HfTiO4 (hafnium titanate) (space group C2/m), (001)-plane biaxial strain: -1.6% | PET-OMAD-S (machine-learned potential) | mean atomic volume 12.4 Å3/atom
Ta2CrN3 (space group P-62m) | PET-OMat-S (machine-learned potential) | mean atomic volume 10.8 Å3/atom
cubic cesium tin bromide, ε_[110] = +1%, uniaxial | PBE+D3(BJ) | mean atomic volume 39.7 Å3/atom
CdZnSe2 (space group P3m1) | LDA | mean atomic volume 24.2 Å3/atom
Ba3Nb2SnO9 (space group P4/mmm), at p = 4 GPa | SevenNet-l3i5 (machine-learned potential) | mean atomic volume 14.2 Å3/atom
fcc palladium | AM05 | mean atomic volume 14.5 Å3/atom [measured: volume 14.75 Å³/atom (diffraction)]
tetragonal tin monoxide, (001)-plane biaxial strain: -1.5% | PBE+D3(BJ) | mean atomic volume 17.2 Å3/atom [measured: unstrained SnO (P4/nmm): volume 17.46 Å³/atom (diffraction)]
Zn2SSe (space group Cm) | PBEsol | mean atomic volume 20.8 Å3/atom